DFT results

With SCAN, we obtain for ordered Sn₀.₅Ge₀.₂₅Si₀.₂₅O₂ (Cmm2) a hole mass (harmonic mean over directions) of 1.557 m_e.
Calculations on CoCu3 (P4/mmm) with PET-OMat-S (machine-learned potential) yield a volume of 12 Å³ per atom.
With DFT-LDA, we obtain for TiBNP (P6̄m2) a calculated band gap of 0.0 eV.
Calculations on CaMn2Ge2 (I4/mmm) with DFT-LDA yield an energy of formation of -0.3 eV per atom.
Calculations on ordered Zr₀.₅Hf₀.₂₅Ti₀.₂₅O₂ (P1) ((100) biaxial strain, ε = +1%) with HSE06 hybrid DFT yield a calculated smallest direct gap of 4.661 eV.
Calculations on ordered Ge₀.₂₅Si₀.₇₅O₂ (Cmmm) with DFT (PBEsol) yield a lattice constant a of 5.988 Å, a lattice constant b of 6.034 Å, a lattice constant c of 5.466 Å, a density of 4.790 g/cm³, a mean distance to the nearest neighbour of 1.781 Å and a shortest distance from Si to its first shell of neighbours of 1.763 Å.
With revPBE, we obtain for LaInSb (I4₁md) a density of states within about 0.2 eV of the Fermi level of 0.444 states/eV per atom.
With r2SCAN+rVV10, we obtain for anti-Ruddlesden-Popper Ca₄Sb₂O (at the lattice parameters of Ca₄Bi₂O) a calculated smallest direct gap of 1.552 eV.
Calculations on indium digermanate (Fd3̄m) with revPBE yield a mean electron mass of 0.20 electron masses.
Calculations on PbZnSe₂ (R3̄m) (biaxially strained by -3.6% in the (0001) plane, cell otherwise fixed) with DFT (PBEsol) yield an energy relative to the unstrained cell of 28.84 meV/atom and a mean in-plane stress, positive in tension of -6.016 GPa.
Calculations on NiCuAl₂ (P2/m) ((001) biaxial strain, ε = +0.5%) with DFT (PBE) yield a density of states within about 0.2 eV of the Fermi level of 0.363 states/eV per atom and a mean Fermi velocity of 6.672 10⁵ m/s.
With DFT (PBE), we obtain for Sn₃SeTe₂ (P3̄m1) (pressure: 1 GPa) a volume of 30 Å³ per atom.
With PW91, we obtain for ordered Ge₀.₅Si₀.₅O₂ (P6̄m2) a volume of 20 Å³ per atom.
Calculations on GeInSb₃Te₇ (P3m1) (at the lattice parameters of GeBiSb₃Te₇) with HSEsol (remark: doubtful: the step to a band edge, which was taken from another method's bands, may not hold here) yield a calculated band gap of 0.2 eV.
Calculations on TaZrTe₄ (P2/m) with PBE+D3(BJ) yield a volume of 27 Å³ per atom.
With rev-vdW-DF2, we obtain for CdCl2-type NiCl2 (R-3m) a volume of 19 Å³ per atom. Measurements on NiCl2 (R-3m) find a volume of 20.31 Å³/atom (diffraction).